Computed values

HSE predicts that Be$_8$GeSi$_7$As$_4$P$_{12}$ [No. 1] has a calculated bandgap of 1.65 eV.
r²SCAN+U predicts that FeTi$_2$O$_2$(PO$_4$)$_2$ [No. 14] has a calculated bandgap of 1.99 eV.
HSE gives Ag$_4$SiO$_4$ [No. 86] a calculated bandgap of 1.79 eV.
r²SCAN gives La$_6$WO$_{12}$ [No. 148] (spin-unpolarized) a calculated bandgap of 3.59 eV.
r²SCAN+rVV10 predicts that YZnPO [No. 166] has a calculated bandgap of 1.56 eV.
HSE gives Al$_{32}$AsN$_{31}$ [No. 215] a calculated bandgap of 3.04 eV.
HSE predicts that GaAlO$_3$ [No. 33] has a calculated bandgap of 5.45 eV. In experiments on GaAlO3 (alloy, R-3c), the band gap is 6.45 eV (film, XPS energy-loss onset).
HSE gives La$_7$Ga$_{16}$OsO$_{36}$ [No. 8] a calculated bandgap of 2.28 eV.
HSE predicts that Ca$_2$Ga$_2$O$_2$Se$_3$ [No. 164] has a calculated bandgap of 0.77 eV.
HSE predicts that alpha-Si3N4 [P31c] has a calculated bandgap of 6.14 eV. As measured, it has an optical gap of 5.6 eV (powder, diffuse reflectance edge).
DD-r²SCANH with spin-orbit coupling gives tetragonal PbTiO3 [P4mm] a calculated bandgap of 3.40 eV.
HSE predicts that HgZnGeS$_4$ [No. 82] has a calculated bandgap of 2.40 eV.
r²SCAN+rVV10 gives NaPb$_3$Te$_4$ [No. 65] a calculated bandgap of 0.00 eV.
HSEsol predicts that alpha-MgSO$_4$ has a calculated bandgap of 7.87 eV.
B3LYP gives Cu$_8$Zn$_{16}$Al$_8$TeS$_{31}$ [No. 8] a calculated bandgap of 2.96 eV.
r²SCAN+rVV10 predicts that (NH3OH)2C4O4N10·H2O [P-1] has a calculated bandgap of 1.82 eV.